DFT results

1. MgCaBa6, film, in (100) orientation,, ~10 Å slab cut parallel to {110} of the tetragonal parent structure, with Li occupying the outermost Ca sites: PBEsol calculated band gap 0.00 eV
2. SnTiSe2Te2 in P2/m, No. 10: HSE06+D3(BJ) calculated band gap 0.00 eV
3. (100) MnCs2F2Cl4 surface in I4/mmm, No. 139, 6.9 Å slab: HSE06 calculated band gap 2.34 eV
4. (110) CuPd2Mg surface in Fm-3m, No. 225, 10.7 Å slab: HSE06 calculated band gap 0.00 eV
5. RuZr6Si2 in P-62m, No. 189: r2SCAN calculated band gap 0.00 eV
6. Al2Pd, film, in (110) orientation,, t ≈ 15 Å, outermost Al atoms replaced with Cd: r2SCAN calculated band gap 0.00 eV
7. SnAg2RaSe4 in I222, No. 23: HSE06 calculated band gap 1.13 eV
8. HgTeCl in P-1, sheet, 3 layers: HSE06+D3 calculated band gap 1.55 eV
9. Fe3Ni2 in Pmna, (100) surface, 4.0 Å film: HSE06 calculated band gap 0.00 eV
10. SnPbSe2 in R3m, No. 160, 2D form, 4-layer: HISS calculated band gap 0.00 eV
11. Pb3TiCa2O10 in P-1, No. 2: M08-HX calculated band gap 4.84 eV
12. CdHg2Zn2Se5 in R3m: SOGGA calculated band gap 0.00 eV
13. YRh4Ga2Al in R-3m, (10-10) surface, 6.2 Å film: HSE12s calculated band gap 0.00 eV
14. (11-20) NiPt3 surface in R-3m, No. 166, 4.1 Å slab: PBEsol+DMFT calculated band gap 0.00 eV
15. (100) ZnSeF surface in C2, No. 5, 17.0 Å slab: HSE06 calculated band gap 2.30 eV
16. (110) NiIr2Ge4 surface in C2/m, No. 12, 10.1 Å slab: PBEsol+DMFT calculated band gap 0.00 eV
17. TlI3 in Pnma, No. 62: r2SCAN calculated band gap 1.84 eV
18. PdSrSi2Ge in C2, No. 5: TPSS calculated band gap 0.00 eV
19. Ca5SrS6 in C2/m, No. 12: HISS calculated band gap 3.92 eV
20. Pd7Fe5 in C2/m, No. 12: PBEsol calculated band gap 0.00 eV
21. Ni7Cu2 in P-62m, (10-10) surface, 11.7 Å film: HSE06 calculated band gap 0.00 eV
22. W3Li4Na2O12 in P-1, No. 2: HSE06 calculated band gap 6.69 eV
23. 16H polytype of CdI2 in P6_3mc, No. 186, 2D form, 1L nanosheet: HSE12s calculated band gap 3.50 eV [measured: bulk CdI2 (phase not stated): band gap = 3.5 eV]
24. (11-20) Cu5Ni surface in P-3m1, No. 164, 3.8 Å slab: HSE06 calculated band gap 0.00 eV
25. (100) Pb2SeTe surface in Pmn2_1, No. 31, 6.8 Å slab: HISS calculated band gap 1.02 eV [measured: bulk PbSe0.5Te0.5 (alloy, Fm-3m): band gap = 0.3 eV (300 K, optical gap)]
26. SiSn in I213, (001) surface, 14.3 Å film, hydrogen-capped: HSE06 calculated band gap 0.00 eV
27. CrOCl in Pmmn, No. 59: HSE06 calculated band gap 3.21 eV [measured: band gap = 3.2 eV]
28. ZnCo2Hf2, film, in (010) orientation,, thickness ≈ 10 Å, indices referred to the ordered cell, Fe substituted for the outermost Co: HSE06 calculated band gap 0.00 eV
29. Nb, film, in (001) orientation,, t ≈ 14 Å, outermost Nb atoms replaced with Ti: PBEsol calculated band gap 0.00 eV
30. (010) TiMn2Se4 surface in Cm, No. 8, 7.0 Å slab: HSE06 calculated band gap 1.39 eV
31. (100) Y5CS5 surface in C2/m, No. 12, 5.7 Å slab: r2SCAN calculated band gap 0.00 eV
32. CsCl-type RhY: HSE06 calculated band gap 0.00 eV